4H-germanium was studied in r²SCAN+rVV10, where its longitudinal speed of sound in a polycrystal equals 5.179 km/s, its transverse speed of sound in a polycrystal equals 3.193 km/s and its elastic Debye temperature equals 370.9 K. Experiment gives Ge (Fd-3m) a longitudinal speed of sound of 5.41 km/s and a transverse speed of sound of 3.26 km/s. Experiment gives Ge (phase not stated) a Debye temperature of 374 K (low temperature limit).
Within PET-OMat-S (machine-learned potential), fcc cobalt is found to have a longitudinal speed of sound in a polycrystal of 5.757 km/s, a transverse speed of sound in a polycrystal of 3.288 km/s and an elastic Debye temperature of 491.0 K. In the lab, it shows a Debye temperature of 410 K (cubic). In the lab, Co (P63/mmc) shows a transverse speed of sound of 3 km/s. In the lab, Co (hcp, P63/mmc) shows a longitudinal speed of sound of 5730 m/s (293 K).
antifluorite magnesium germanide (Fm-3m, no. 225) was studied in MACE-MPA-0 (machine-learned potential), where its longitudinal speed of sound in a polycrystal equals 5.573 km/s, its transverse speed of sound in a polycrystal equals 3.291 km/s and its elastic Debye temperature equals 389.2 K. In experiments on Mg2Ge (Fm-3m), the Debye temperature is 488 K.
Within r2SCAN meta-GGA, YPtBi (F-43m) is found to have a longitudinal speed of sound in a polycrystal of 3.809 km/s, a transverse speed of sound in a polycrystal of 2.052 km/s and an elastic Debye temperature of 232.9 K. In experiments on it, the Debye temperature is 222 K (single crystal, calorimetric, relaxation calorimetry).
O<sub>6</sub>S<sub>2</sub>Sn (Pa-3, no. 205) was studied in SevenNet-l3i5 (machine-learned potential), where its longitudinal speed of sound in a polycrystal equals 4.712 km/s, its transverse speed of sound in a polycrystal equals 2.644 km/s and its elastic Debye temperature equals 351.8 K.
L12-ordered Fe<sub>3</sub>Pt was studied in MACE-MPA-0 (machine-learned potential), where its longitudinal speed of sound in a polycrystal equals 4.489 km/s, its transverse speed of sound in a polycrystal equals 2.042 km/s and its elastic Debye temperature equals 290.9 K.
Within AM05, B20 CoSi (P213) is found to have a longitudinal speed of sound in a polycrystal of 7.945 km/s, a transverse speed of sound in a polycrystal of 4.468 km/s and an elastic Debye temperature of 675.3 K. Measurements on it find a Debye temperature of 625 K (B20, from elastic constants).
CIn<sub>4</sub>N<sub>3</sub> (Pm-3m, no. 221) (same cell size and shape as Hf<sub>4</sub>CN<sub>3</sub>) was studied in MACE-MPA-0 (machine-learned potential), where its longitudinal speed of sound in a polycrystal equals 7.430 km/s, its transverse speed of sound in a polycrystal equals 3.887 km/s and its elastic Debye temperature equals 569.6 K.
Within MACE-MPA-0 (machine-learned potential), Ni<sub>7</sub>Ru (Fm-3m, no. 225) is found to have a longitudinal speed of sound in a polycrystal of 6.091 km/s, a transverse speed of sound in a polycrystal of 3.225 km/s and an elastic Debye temperature of 477.2 K.
Within PET-OMat-S (machine-learned potential), rock-salt zinc(II) selenide is found to have a longitudinal speed of sound in a polycrystal of 4.445 km/s, a transverse speed of sound in a polycrystal of 2.306 km/s and an elastic Debye temperature of 285.6 K. As measured, ZnSe (F-43m) has a longitudinal speed of sound of 4.37 km/s, a transverse speed of sound of 2.46 km/s and a Debye temperature of 278.5 K (from elastic constants, ultrasonic elastic constants at low temperature).
Within MACE-MPA-0 (machine-learned potential), BaGeO<sub>6</sub>SrZr (F-43m, no. 216) is found to have a longitudinal speed of sound in a polycrystal of 6.767 km/s, a transverse speed of sound in a polycrystal of 3.916 km/s and an elastic Debye temperature of 546.1 K.
Within GGA-PBEsol, rock-salt indium(III) nitride is found to have a longitudinal speed of sound in a polycrystal of 6.144 km/s, a transverse speed of sound in a polycrystal of 3.574 km/s and an elastic Debye temperature of 504.8 K. Experiment gives InN (wurtzite, P63mc) a Debye temperature of 660 K (calorimetric, calorimetry).
β-nickel monoaluminide was studied in SevenNet-l3i5 (machine-learned potential), where its longitudinal speed of sound in a polycrystal equals 6.140 km/s, its transverse speed of sound in a polycrystal equals 2.765 km/s and its elastic Debye temperature equals 405.3 K.
wurtzite SiGe (P63mc) was studied in GFN1-xTB (tight binding), where its longitudinal speed of sound in a polycrystal equals 5.919 km/s, its transverse speed of sound in a polycrystal equals 3.250 km/s and its elastic Debye temperature equals 378.4 K.
Ca<sub>3</sub>F<sub>3</sub>P (Pm-3m, no. 221) was studied in SevenNet-0 (machine-learned potential), where its longitudinal speed of sound in a polycrystal equals 6.566 km/s, its transverse speed of sound in a polycrystal equals 3.705 km/s and its elastic Debye temperature equals 440.1 K.
Within PET-OMat-S (machine-learned potential), B2 RuSi is found to have a longitudinal speed of sound in a polycrystal of 6.922 km/s, a transverse speed of sound in a polycrystal of 3.731 km/s and an elastic Debye temperature of 532.1 K.
Within rigid-ion Morse (force field), ordered Sr<sub>0.5</sub>Ba<sub>0.5</sub>ZrO<sub>3</sub> (Fm-3m, no. 225) is found to have a longitudinal speed of sound in a polycrystal of 7.448 km/s, a transverse speed of sound in a polycrystal of 4.234 km/s and an elastic Debye temperature of 573.6 K.
fcc iron was studied in MACE-MPA-0 (machine-learned potential) (remark: not the ground state), where its longitudinal speed of sound in a polycrystal equals 4.269 km/s, its transverse speed of sound in a polycrystal equals 2.897 km/s and its elastic Debye temperature equals 432.4 K. In experiments on Fe (Im-3m), the longitudinal speed of sound is 5.95 km/s (298 K, electrolytic iron), the transverse speed of sound is 3.22 km/s (soft iron) and the Debye temperature is 467 K (bulk Fe, approximate value).
Within PET-OMAD-S (machine-learned potential), cubic calcium tin oxide is found to have a longitudinal speed of sound in a polycrystal of 7.146 km/s, a transverse speed of sound in a polycrystal of 4.000 km/s and an elastic Debye temperature of 564.0 K. Measurements on CaSnO3 (orthorhombic, Pnma) find a longitudinal speed of sound of 6.97 km/s (polycrystal) and a transverse speed of sound of 4.02 km/s (polycrystal).
hafnium mononitride (HfN) (Fm-3m, no. 225) (same cell size and shape as InN) was studied in PET-OMat-S (machine-learned potential), where its longitudinal speed of sound in a polycrystal equals 4.857 km/s, its transverse speed of sound in a polycrystal equals 2.792 km/s and its elastic Debye temperature equals 391.6 K. Measurements on unstrained HfN (NaCl type, Fm-3m) find a Debye temperature of 291 K (298 K, diffraction, X-ray Debye-Waller factors).
2H-silicon carbide (P6<sub>3</sub>mc, no. 186) was studied in r2SCAN meta-GGA, where its longitudinal speed of sound in a polycrystal equals 12.43 km/s, its transverse speed of sound in a polycrystal equals 7.927 km/s and its elastic Debye temperature equals 1191 K. As measured, SiC (3C, F-43m) has a Debye temperature of 1200 K (300 K). As measured, SiC (phase not stated) has a longitudinal speed of sound of 11.6 km/s and a transverse speed of sound of 7485 m/s (ceramic).
rock-salt CsF (Fm-3m) was studied in MACE-MPA-0+D3(BJ) (machine-learned potential), where its longitudinal speed of sound in a polycrystal equals 2.891 km/s, its transverse speed of sound in a polycrystal equals 1.535 km/s and its elastic Debye temperature equals 169.5 K. In the lab, CsF (Fm-3m) shows a Debye temperature of 245 K (from measurements near half the Debye temperature).
GeSnO3 (Pm-3m) was studied in SevenNet-l3i5 (machine-learned potential), where its longitudinal speed of sound in a polycrystal equals 6.551 km/s, its transverse speed of sound in a polycrystal equals 3.283 km/s and its elastic Debye temperature equals 464.8 K.
rock-salt titanium mononitride (Fm-3m, no. 225) was studied in PET-OMAD-S (machine-learned potential), where its longitudinal speed of sound in a polycrystal equals 9.562 km/s, its transverse speed of sound in a polycrystal equals 5.493 km/s and its elastic Debye temperature equals 864.3 K. Experiment gives it a longitudinal speed of sound of 9.4 km/s (Brillouin scattering), a transverse speed of sound of 5.72 km/s (Brillouin scattering) and a Debye temperature of 650 K.